Simulation summary

[WC] ScBiFe₂O₆ (C2/m): theoretical band gap = 0.00 eV
[PBE0] Rb₃K₃Ag₂O₂ (P4̄m2): theoretical band gap = 1.78 eV
[HSE06@PBE] WSeTe (P63mc), +2% uniaxial strain along [11-20], other dimensions held: theoretical band gap = 1.04 eV
[DFT (r2SCAN)] MnAl₂O₄ spinel: theoretical band gap = 3.24 eV
[DFT (PBE)] PdSb₃ (Im3̄): theoretical band gap = 0.00 eV
[PBE+U] Ca₃ZnF₈ (Cmmm), -1.2% equibiaxial strain in (100): theoretical band gap = 6.41 eV
[HSEsol] Sb₂TiAlO₆ (Pmm2), at 7.5 GPa: theoretical band gap = 0.00 eV
[r²SCAN+D3(BJ)] PtTe (R3̄m), -3.6% (101̄0) biaxial strain, out-of-plane dimension fixed: theoretical band gap = 0.00 eV [measured: unstrained PtTe (R-3m): band gap = 0 eV (a metal, no gap)]
[DFT-LDA] Ga6P5As (C222): theoretical band gap = 1.38 eV
[optB86b-vdW] MoSeTe (R3m), -2.4% equibiaxial strain in (0001): theoretical band gap = 0.80 eV
[DFT (PBEsol)] Rh₂CoPtAl₄ (P4/mmm): theoretical band gap = 0.00 eV
[HSE06@PBE] K₂Na₃Ag₃Se₄ (Cm): theoretical band gap = 1.76 eV
[DFT (PBE)] cubic perovskite YAlO₃, at 15 GPa: theoretical band gap = 2.93 eV
[HSE06@PBE] Ag₂CO₃ (P2₁/m): theoretical band gap = 1.80 eV [measured: band gap = 2.5 eV (monoclinic)]
[DFT (PBEsol)] Pt₄TiSi₃ (Pm), -0.8% equibiaxial strain in (010): theoretical band gap = 0.00 eV
[HSE06@PBE] InAlO₃ (R3c), -0.5% equibiaxial strain in (101̄0): theoretical band gap = 3.82 eV
[DFT (PBEsol)] Cu₃In₄ (I4/mmm), +3% (100) biaxial strain, out-of-plane dimension fixed: theoretical band gap = 0.00 eV
[hybrid DFT (HSE06)] MgPbHfTiO₆ (F4̄3m): theoretical band gap = 3.11 eV
[MS2] PdCoB₂ (Pmn2₁): theoretical band gap = 0.00 eV
[DFT (PBE)] Mn2PI (Cm): theoretical band gap = 0.34 eV
[PBE0@PBE] berlinite (AlPO₄) (P3₁21): theoretical band gap = 8.51 eV [measured: AlPO4 (phase not stated): optical gap = 8.1 eV]
[hybrid DFT (HSE06)] WSSe, sheet: theoretical band gap = 2.12 eV
[GFN1-xTB (tight binding)] GeSi₅ (Cm), -1.2% equibiaxial strain in (001): theoretical band gap = 0.25 eV
[DFT (r2SCAN)] MnFe₅Sn₂Ge₂ (Cm): theoretical band gap = 0.00 eV
[GLLB-SC] WMo₃Se₈ (Pmm2), +1.5% equibiaxial strain in (010): theoretical band gap = 1.15 eV
[DFT (r2SCAN)] TaNb2CP2 (Cm): theoretical band gap = 0.00 eV
[hybrid DFT (HSE06)] Sc3BAl2N6 (Amm2): theoretical band gap = 1.98 eV
[GLLB-SC] Cd₂HgF₆ (P3̄m1), +3% equibiaxial strain in (0001): theoretical band gap = 4.54 eV
[DFT (r2SCAN)] RuFeTe₂Se₂ (P2/m), +0.5% equibiaxial strain in (100) (remark: doubtful): theoretical band gap = 0.20 eV
[r²SCAN+rVV10] TaMo₃Se₈ (Imm2), +1% equibiaxial strain in (010): theoretical band gap = 0.00 eV
[DFT-LDA] NbWTi2O8 (Immm): theoretical band gap = 0.00 eV
[DFT-LDA] TaNbP₂ (Cm), +1.6% (010) biaxial strain, out-of-plane dimension fixed: theoretical band gap = 0.00 eV